Simulation summary

CsCl-type AlRu, +0.8% uniaxial strain along [001]
functional: PBEsol
calculated band gap: 0.00 eV
experimental value: unstrained AlRu (Pm-3m): band gap 0 eV (metallic, no gap)

In2GaAs3 [C2221], on the lattice of In2GaSb3
functional: LDA
calculated band gap: 0.00 eV

ordered W₀.₂₅Mo₀.₇₅S₁.₅Se₀.₅ [P3m1]
functional: PBE+D3(BJ)
calculated band gap: 0.42 eV

Ta₂LaCs₂O₈ [P4/mmm], +0.8% uniaxial strain along [100]
functional: PBE
calculated band gap: 0.00 eV

ordered Ge₁.₅Si₁.₅N₄ [Cc], +1.2% biaxial strain in the (001) plane
functional: HSE06@PBE
calculated band gap: 4.42 eV

MoCaSr₂O₆ [Fm-3m], at 4.5 GPa
functional: PBE
calculated band gap: 2.10 eV
experimental value: MoCaSr2O6 (P21/c) at ambient pressure: optical gap 2.7 eV (at room temperature, from the onset of optical absorption)

ordered SnS₀.₅Se₀.₅ [P4/mmm]
functional: PBEsol
calculated band gap: 0.00 eV

ordered LaGa₀.₅Al₀.₅O₃ [R-3]
functional: HSE06
calculated band gap: 5.92 eV

SnHfPb₂O₆ [P4/mmm]
functional: LAK
calculated band gap: 3.01 eV

Ba2CoMoO6 [Fm-3m]
functional: PBEsol
calculated band gap: 0.00 eV

FeSi-type RuSi [P2₁3], -0.75% biaxial strain in the (001) plane
functional: PBEsol
calculated band gap: 0.17 eV
experimental value: unstrained RuSi (P213): band gap 0.31 eV (activated resistivity)

BiSbSe₂Te [R3m]
functional: HSE06
remark: doubtful: the step to a band edge, which was taken from another method's bands, may not hold here
calculated band gap: 0.15 eV
experimental value: BiSbSe2Te (tetradymite solid solution, R-3m): band gap 0.3 eV (77 K, scanning tunneling spectroscopy)

ordered ZnZr₀.₅Ti₀.₅O₃ [R3], on the lattice of Cd2ZrTiO6
functional: mBJ
calculated band gap: 3.38 eV

IrTiSi₂ [P2₁/m], +2% biaxial strain in the (001) plane
functional: PBE
calculated band gap: 0.00 eV

GaTlCs₂I₃F₃ [R3m]
functional: PBE
calculated band gap: 1.24 eV

SnTiCaSrO₆ [Pmmm], at 10 GPa
functional: HSE06
calculated band gap: 4.68 eV